First-principles data

| crystal | space group | case | method | remark | result | measured |
|---|---|---|---|---|---|---|
| K2 S3 | Cmc21 | under biaxial strain of -1.5% in the (001) plane | r²SCAN+D3(BJ)-ATM | - | softest optical mode frequency at q = 0 (negative if unstable) 63.49 cm^-1 | - |
| As1 Ir1 P1 Pb1 | P3m1 | under biaxial strain of -1% in the (0001) plane | r2SCAN | - | DOS near EF (about ±0.2 eV) 0.393 states/eV per atom; ⟨vF⟩ 6.940 10⁵ m/s; ΔE vs. the undeformed cell 2.872 meV per atom; average in-plane stress (tensile positive) -1.746 GPa | - |
| ordered AlP0.5As0.5 | Ima2 | - | revPBE | doubtful: it includes the strain energy of another functional's geometry | formation enthalpy -0.55 eV atom⁻¹ | - |
| CrMnSe2 | Imm2 | - | LDA | - | net spin moment 1.87 μB per atom | - |
| Ba1 O3 Sr2 | P-3m1 | - | rigid-ion Morse (force field) | - | single-crystal elastic constant C44 52.96 GPa; Poisson's ratio (Hill) 0.274; speed of sound (longitudinal, polycrystalline) 4.633 km s⁻¹; polycrystalline transverse sound velocity 2.584 km s⁻¹; Debye temperature from elastic constants 325.7 K | - |
| ordered GeS0.5Se0.5 | - | 2D form | HSE06 | doubtful: the step to a band edge, which was taken from another method's bands, may not hold here | computed bandgap 1.39 eV | - |
| Hf1 Mo1 N2 | P-6m2 | - | PBE | - | ρ_calc 9.873 g/cc; ⟨dNN⟩ 2.103 Å; unit-cell parameter a 3.642 Å; c lattice constant 4.427 Å; avg. NN distance at the Hf site (4 neighbors) 2.131 Å | - |
| Ge1 N2 Zn1 | P21/c | - | MACE-MPA-0 (machine-learned potential) | - | mean atomic volume 12.4 A^3/atom | Ge1 N2 Zn1 (Pna21): volume = 11.40 Å³/atom (diffraction) |
| C1 Ge5 Si5 Sn1 | Pm | +2% strain applied along the [100] axis | r2SCAN | - | mean atomic volume 20.6 A^3/atom | - |
| Mo1 P3 Sb1 W1 | Cm | - | r2SCAN | - | computed bandgap 0.00 eV | - |
| HfZrSi2O8 | P2 | - | PBE | doubtful | hole eff. mass (directional harmonic avg.) 2.165 m_e | - |
| C5 Ti8 | R-3m | under biaxial strain of -1% in the (11-20) plane | PET-OMat-S (machine-learned potential) | - | ΔE vs. the undeformed cell 2.759 meV per atom; average in-plane stress (tensile positive) -3.611 GPa | - |
| Ag3 Co3 Sn2 | R3m | FM state | r2SCAN | - | net spin moment 0.62 μB per atom | - |
| As4 Ga3 In2 N1 | R3m | - | r²SCAN+rVV10 | - | DOS near EF (about ±0.2 eV) 0.075 states/eV per atom | - |
| P2 S3 Zr3 | P-62m | - | PBEsol | - | unit-cell parameter a 7.062 Å; c lattice constant 3.543 Å; ρ_calc 4.686 g/cc; ⟨dNN⟩ 2.553 Å; minimum first-shell distance around Zr 2.474 Å; longest Zr bond length in the first coordination shell 2.790 Å | - |
| Fe12 Ni9 Si6 Ti2 | Fm-3m | - | PBE | - | mean atomic volume 12.1 A^3/atom | - |
| Fe1 La2 O6 Sc1 | R-3 | +3% uniaxial deformation along [0001], cell otherwise fixed | WC | - | highest spin moment of any atom 3.987 μB | - |
| Al1 K1 Nb2 O6 | I-42m | - | PBEsol | - | formation enthalpy -2.34 eV atom⁻¹ | - |
| PbZn5Se3Te3 | P3m1 | - | PET-OMAD-S+D3(BJ) (machine-learned potential) | - | mean atomic volume 26.2 A^3/atom | - |
| Ge1 Sb2 Te4 | R-3m | under biaxial strain of +1% in the (10-10) plane | PET-OMAD-S (machine-learned potential) | - | mean atomic volume 28.9 A^3/atom | - |
| beta-Si3N4 | P63/m | +1% biaxial strain in the (0001) plane | GFN1-xTB (tight binding) | - | hole eff. mass (directional harmonic avg.) 1.760 m_e; ΔE vs. the undeformed cell 2.890 meV per atom; average in-plane stress (tensile positive) 4.040 GPa | - |
| marcasite-type RuAs2 | Pnnm | - | LDA | - | computed minimum direct energy gap 0.802 eV | - |
| O4 Ti1 W1 | Cmmm | under biaxial strain of -1% in the (100) plane | PBEsol | - | longest O bond length in the first coordination shell 2.001 Å; εzz (z normal to the (100) plane) 0.376 % | - |
| CuAu-I Ga0.5Al0.5As | - | under biaxial strain of +1% in the (001) plane | LDA | - | computed bandgap 0.95 eV | - |
| ordered AlSe0.75S0.25 | P3m1 | - | PET-MAD-S 1.6+D3(BJ) (machine-learned potential) | - | softest optical mode frequency at q = 0 (negative if unstable) 21.66 cm^-1 | - |
| α-alane (AlH3) | - | under biaxial strain of -2.4% in the (0001) plane | r2SCAN | - | ΔE vs. the undeformed cell 2.605 meV per atom; average in-plane stress (tensile positive) -1.886 GPa | - |
| orthorhombic tridymite (SiO2) | C2221 | -0.75% biaxial strain in the (001) plane | Vashishta (force field) | - | ΔE vs. the undeformed cell 0.342 meV per atom; average in-plane stress (tensile positive) -0.511 GPa | - |
| GeSiO4 | Cmmm | on the lattice of SnSiO4 | GW (G0W0@PBEsol) | - | computed minimum direct energy gap 2.952 eV | - |
| Cr1 N3 Ru1 Zr1 | I4mm | at the lattice parameters of HfZrCrN3 | PBE | - | net spin moment 0.54 μB per atom | - |
| Al8 Cu2 Ni1 Ti1 | P422 | - | SevenNet-0 (machine-learned potential) | doubtful: it relaxed to a cell whose proportions differ from the given one's by over 8% | mean atomic volume 15.4 A^3/atom | - |
| Mo2 S1 Se3 Te4 W2 | - | 2D form | r2SCAN | doubtful | E_vac − E_CBM 4.35 eV | - |
| CrB-type YSi | - | - | PBE | - | formation enthalpy -0.86 eV atom⁻¹ | formation enthalpy = -135 kJ/mol (298 K) |